DFT results

Task: estimate the GFN1-xTB (tight binding) result for In2PAs (space group Fdd2, no. 43).
Answer: atomic volume 27.2 Å³ per atom

Task: estimate the PBE result for Na4Cl3Br (space group I4/mmm, no. 139) ((100) in-plane biaxial strain of -0.75%).
Answer: atomic volume 23.8 Å³ per atom

Task: estimate the PET-OMat-S (machine-learned potential) result for Al2PSb (space group R3m, no. 160) ((0001) in-plane biaxial strain of +2%).
Answer: atomic volume 26.1 Å³ per atom

Task: estimate the PBEsol result for PdRu5GeSi5 (space group P4mm, no. 99).
Answer: atomic volume 13.4 Å³ per atom

Q: What does rev-vdW-DF2 give for WMo3Te8 (space group Imm2, no. 44) (under uniaxial strain of -2.4% in the [010] direction)?
A: The atomic volume is 24.9 Å³ per atom.

Task: estimate the PBEsol result for TiV2Si6 (space group C222, no. 21).
Answer: atomic volume 12.9 Å³ per atom

Q: What does PBEsol give for SnHfS3 (space group Pnma) (-1% uniaxial strain along [010])?
A: The atomic volume is 22.8 Å³ per atom.
As measured, unstrained SnHfS3 (Pnma) has a volume of 23.42 Å³/atom (diffraction).

Q: What does r²SCAN give for LaYSc2O6 (space group P-3m1) (-1% biaxial strain in the (0001) plane)?
A: The atomic volume is 14.2 Å³ per atom.

Task: estimate the PW91 result for Zr4PtZn (space group C2/m, no. 12) ((001) in-plane biaxial strain of +1%).
Answer: atomic volume 20.4 Å³ per atom

Task: estimate the SevenNet-0 (machine-learned potential) result for silicon(IV) oxide (SiO2) (space group P6222, no. 180) ((10-10) in-plane biaxial strain of -1.2%).
Answer: atomic volume 13.9 Å³ per atom
When unstrained SiO2 (P6222) is measured, the volume is 13.23 Å³/atom (diffraction).

Q: What does PBEsol give for Pt3Pd5 (space group Cmm2) (+2% biaxial strain in the (001) plane)?
A: The atomic volume is 15.0 Å³ per atom.

Task: estimate the LDA result for rock-salt LaSe (space group Fm-3m).
Answer: atomic volume 26.9 Å³ per atom
When LaSe (Fm-3m) is measured, the volume is 27.65 Å³/atom (diffraction).